Calculated properties

Compound; Symmetry; Case; experiment; Method; Result
L10 AuCu; P4/mmm, #123; (101) surface; -; r2SCAN; E_surf 1.12 J m-2
wurtzite-derived Mg2SbN3; -; (100) surface; -; r2SCAN; E_vac − E_VBM 5.06 eV
Al2ZnO4 spinel; Fd-3m, #227; -; volume = 9.46 Å³/atom (diffraction); r2SCAN; average volume per atom 9.4 A^3/atom
Pt2Bi3Sb; P21; -; -; optB86b-vdW; average volume per atom 25.2 A^3/atom
monoclinic InMg2CuSe4; Cm, #8; -; -; r2SCAN; net magnetic moment μ 0.00 μ_B/atom
Au2O3; Fdd2; -; -; r2SCAN; "shear elastic modulus 45 GPa; tensile modulus 119 GPa"
CaRuO3; Pnma; -; -; r2SCAN; formation energy from the elements -2.08 eV/atom
alpha-Zr; P63/mmc; no spin; -; r2SCAN; formation energy from the elements 0.01 eV/atom
Heusler TiFe2Si; -; (311) surface, spin-restricted; -; r2SCAN; E_surf 3.68 J m-2
GdFeO3-type VTbO3; -; -; -; r2SCAN+U; shear elastic modulus 94 GPa
tetragonal Ir2ScO6; P42/mnm, #136; -; -; r2SCAN; theoretical bandgap energy 0.00 eV
B2 GaIr; -; compare: structure; -; RPBE against the same structure relaxed again; RPBE energy above the lower-energy polymorph in the attempt's report 9 meV atom⁻¹
monoclinic Th2C2Bi; C2/c, #15; -; -; r2SCAN; net magnetic moment μ 0.00 μ_B/atom
cubic Sn2Sr6NF; Fm-3m, #225; -; -; r2SCAN+rVV10; net magnetic moment μ 0.00 μ_B/atom
hexagonal MgKP; P63/mmc, #194; -; -; AFQMC on cohesion (with the RPA's size correction); "E_coh (AFQMC) 2.62 eV/atom; correlation share of E_coh 43 %"
IrO2; P42/mnm; (310) surface; -; r2SCAN; WF 5.81 eV